Simulation summary

lanthanum yttrium oxide (LaYO3) (P-3m1, no. 164), N replacing O (next to 4 Y), doped with 5.56% nitrogen by HSE06@PBE → calculated largest energy gap near the Fermi level 3.474 eV, calculated ε(lowest unoccupied) − ε(highest occupied) 1.642 eV, net spin magnetic moment per cell 1 Bohr magnetons, highest spin moment of any atom 0.218 Bohr magnetons
ordered Mg0.5Zn0.5O (P3m1, no. 156), neutral O monovacancy (site 5 of 6), supercell size: 36 atoms by GGA-PBEsol → calculated largest energy gap near the Fermi level 1.062 eV, calculated ε(lowest unoccupied) − ε(highest occupied) 1.062 eV; vs measured: Mg0.5Zn0.5O (alloy, P63mc): band gap 4.5 eV (film)
Ga3Te2Se, sheet by GGA-PBEsol → calculated largest energy gap near the Fermi level 1.545 eV, calculated ε(lowest unoccupied) − ε(highest occupied) 1.545 eV
ScAlN2 (R-3m), Ga substituting for Al, 1 in 7 by HSE06 hybrid DFT → calculated largest energy gap near the Fermi level 2.044 eV, calculated ε(lowest unoccupied) − ε(highest occupied) 2.044 eV
skippenite (Bi2Se2Te), As replacing Se, doped with 12.5% arsenic by r2SCAN+D3(BJ) → calculated largest energy gap near the Fermi level 0.737 eV, calculated ε(lowest unoccupied) − ε(highest occupied) 0.000 eV; vs measured: undoped Bi2Se2Te (alloy, R-3m): band gap 0.25 eV (ARPES at 10-80 K)
ordered Ge0.1Si0.9 (R3m, no. 160) by PBE0@PBE → calculated largest energy gap near the Fermi level 1.703 eV, calculated ε(lowest unoccupied) − ε(highest occupied) 1.703 eV
Y3LuO6 (R3, no. 146), Ba replacing Y (site 1 of 3), site fraction 1/9 by GGA-PBE → calculated largest energy gap near the Fermi level 4.216 eV, calculated ε(lowest unoccupied) − ε(highest occupied) 0.000 eV
VCoSi (I-4m2), Ni substituting for Co, under -1% of biaxial strain in the (001) plane (on the ordered crystal's own axes), 12.5% Ni by GGA-PBEsol → calculated largest energy gap near the Fermi level 0.564 eV, calculated ε(lowest unoccupied) − ε(highest occupied) 0.000 eV
tetragonal perovskite lead titanate, Cl replacing O (next to 1 Ti), doped with 5.56% chlorine by GGA-PBEsol (remark: doubtful: the moment doesn't fit the electron count, so bands are partly filled on this k-mesh) → calculated largest energy gap near the Fermi level 1.735 eV, calculated ε(lowest unoccupied) − ε(highest occupied) 0.000 eV
β-silicon nitride (P6_3/m, no. 176), neutral N-on-Si antisite, supercell size: 28 atoms by HSE06 hybrid DFT (remark: doubtful) → calculated largest energy gap near the Fermi level 1.098 eV, net spin magnetic moment per cell 0.000 Bohr magnetons, highest spin moment of any atom 0.000 Bohr magnetons; vs measured: undoped Si3N4 (amorphous): band gap 5.0 eV (298 K)
CdZn2S2Se (Imm2, no. 44), neutral Zn-on-Cd antisite, supercell size: 30 atoms by HSE06@PBE → calculated largest energy gap near the Fermi level 2.288 eV, calculated ε(lowest unoccupied) − ε(highest occupied) 2.288 eV
M'-yttrium tantalate by GGA-PBEsol → calculated largest energy gap near the Fermi level 4.007 eV, calculated ε(lowest unoccupied) − ε(highest occupied) 4.007 eV; vs measured: optical gap 5.1 eV (at an unstated temperature, from absorption and luminescence, on a powder)